DFT results

HSE06 run on CdBaOSe [P6_3mc], Al substitutional on Cd (Al_Cd), 1/8 substitution (remark: doubtful: the k-mesh, or the interpolation on it, may be too coarse) finished: calculated widest gap near the Fermi level = 1.981 eV
HSE06 run on AlCoIrTa [R3m], neutral vacancy on the Ir sublattice (V_Ir), periodic cell with 32 atoms finished: calculated widest gap near the Fermi level = 0.488 eV, calculated gap between filled and empty levels = 0.000 eV, net spin moment of the cell = 1 μB, largest spin moment on one atom = 1.823 μB
r2SCAN run on Mg3N2 [Ia-3] finished: calculated widest gap near the Fermi level = 2.215 eV, calculated gap between filled and empty levels = 2.215 eV; vs measured: band gap = 2.8 eV
mTASK run on Al2Ga3InN6 [P31m], O substitutional on N (O_N) (next to 1 Al and 3 Ga), 1/18 substitution finished: calculated widest gap near the Fermi level = 2.898 eV, calculated gap between filled and empty levels = 0.000 eV
HSE06 run on Ba2ZnO3 [C2/c], Fe substituting for Zn, 1 in 4 finished: calculated widest gap near the Fermi level = 2.505 eV, calculated gap between filled and empty levels = 2.505 eV, net spin moment of the cell = 4 μB, largest spin moment on one atom = 3.386 μB
DD-r²SCANH run on ordered Mg0.5Hg0.5S [I-42d], neutral vacancy on the Mg sublattice (V_Mg), periodic cell with 40 atoms (remark: doubtful: the run may have ended in a false, metastable or unconverged electronic or spin state) finished: calculated widest gap near the Fermi level = 2.234 eV, net spin moment of the cell = 0.250 μB, largest spin moment on one atom = 0.055 μB
vdW-DF2 run on γ-Si3N4 [Fd-3m], Mg substitutional on Si (Mg_Si) (6-fold site), 16.7% Mg-doped (remark: doubtful: the moment doesn't fit the electron count, so bands are partly filled on this k-mesh) finished: calculated widest gap near the Fermi level = 2.234 eV, calculated gap between filled and empty levels = 0.000 eV; vs measured: undoped Si3N4 (cubic spinel, Fd-3m): band gap = 4.8 eV (powder, soft X-ray absorption and emission spectroscopy)
DD-RSH-CAM run on perovskite VKF3, Sr substitutional on K (Sr_K), 1/8 substitution (remark: not the ground state; doubtful: the moment doesn't fit the electron count, so bands are partly filled on this k-mesh) finished: calculated widest gap near the Fermi level = 5.032 eV, calculated gap between filled and empty levels = 0.000 eV, net spin moment of the cell = 24.75 μB, largest spin moment on one atom = 2.502 μB
HSE06 run on antiperovskite Ca3SnO [Pm-3m], Si substituting for Sn, 1 in 8 finished: calculated widest gap near the Fermi level = 0.410 eV, calculated gap between filled and empty levels = 0.410 eV
RS-DDH run on InYAl2N4 [P3m1], under +3% of biaxial strain in the (0001) plane (on the ordered crystal's own axes) finished: calculated widest gap near the Fermi level = 2.482 eV, calculated gap between filled and empty levels = 2.482 eV
PBEsol run on Si4C3Ge [Pmc2_1] finished: calculated widest gap near the Fermi level = 0.460 eV, calculated gap between filled and empty levels = 0.460 eV
HSE06 run on Ag3PSe4 [Pmn2_1] finished: calculated widest gap near the Fermi level = 1.312 eV, calculated gap between filled and empty levels = 1.312 eV